Calculated properties

compound & symmetry & system & theory & result & lab value \\
\hline
Ti2NbAl5 & I4/mmm & - & DFT (r2SCAN) & a-axis lattice constant 3.929 angstrom; unit cell dimension c 16.42 angstrom; mass per unit volume 4.239 g cm⁻³; average nearest-neighbor distance ⟨d$_{NN}$⟩ 2.761 angstrom & - \\
Sr$_2$Si$_3$ & Cmcm, No. 63 & +2.4% biaxial strain in the (001) plane & DFT (r2SCAN) & a-axis lattice constant 4.889 angstrom; lattice parameter b 26.30 angstrom; unit cell dimension c 3.964 angstrom; mass per unit volume 3.381 g cm⁻³; average nearest-neighbor distance ⟨d$_{NN}$⟩ 2.765 angstrom; distance from silicon to the closest atom in its first coordination shell 2.363 angstrom & unstrained Sr2Si3 (phase not stated): density = 3.197 g/cm³ (X-ray) \\
WMo3N4 & C2/m & - & DFT (r2SCAN) & a-axis lattice constant 12.41 angstrom; lattice parameter b 2.853 angstrom; unit cell dimension c 4.952 angstrom; mass per unit volume 10.89 g cm⁻³; average nearest-neighbor distance ⟨d$_{NN}$⟩ 2.160 angstrom; lattice angle β of the conventional cell 113.3 deg & - \\
ordered GaSb$_{0.25}$As$_{0.75}$ & Cm, No. 8 & -1.5% uniaxial strain along [001] & DFT (r2SCAN) & a-axis lattice constant 15.16 angstrom; lattice parameter b 4.100 angstrom; unit cell dimension c 6.953 angstrom; mass per unit volume 5.405 g cm⁻³; average nearest-neighbor distance ⟨d$_{NN}$⟩ 2.470 angstrom; distance from gallium to the closest atom in its first coordination shell 2.431 angstrom & - \\
SmSF & P4/nmm, No. 129 & at 8 GPa & DFT (PBEsol) & a-axis lattice constant 3.760 angstrom; unit cell dimension c 6.675 angstrom; mass per unit volume 7.090 g cm⁻³; average nearest-neighbor distance ⟨d$_{NN}$⟩ 2.535 angstrom; distance from samarium to the closest atom in its first coordination shell 2.419 angstrom; maximum first-shell Sm–neighbour separation r$_{max}$ 2.419 angstrom & SmSF (P4/nmm) at ambient pressure: a = 3.876 Å (powder X-ray diffraction); SmSF (tetragonal PbFCl type, P4/nmm) at ambient pressure: density = 6.49 g/cm³ (X-ray density) \\
CsKIn$_2$Pb$_2$ & P4mm, No. 99 & - & DFT (r2SCAN) & a-axis lattice constant 4.994 angstrom; unit cell dimension c 9.270 angstrom; mass per unit volume 5.862 g cm⁻³; average nearest-neighbor distance ⟨d$_{NN}$⟩ 3.318 angstrom & - \\
NiWO$_4$ & P2/c, No. 13 & - & hybrid DFT (HSE06) & a-axis lattice constant 4.618 angstrom; lattice parameter b 5.676 angstrom; unit cell dimension c 4.916 angstrom; mass per unit volume 7.902 g cm⁻³; average nearest-neighbor distance ⟨d$_{NN}$⟩ 1.874 angstrom; lattice angle β of the conventional cell 89.93 deg & a = 4.599, c = 4.907 Å (monoclinic wolframite, diffraction, on the paper's own axes) \\
AsSbSeTe$_2$ & C2, No. 5 & at 1 GPa & DFT (PBEsol) & a-axis lattice constant 10.21 angstrom; lattice parameter b 7.716 angstrom; unit cell dimension c 7.155 angstrom; mass per unit volume 6.493 g cm⁻³; average nearest-neighbor distance ⟨d$_{NN}$⟩ 2.625 angstrom; distance from selenium to the closest atom in its first coordination shell 2.429 angstrom & - \\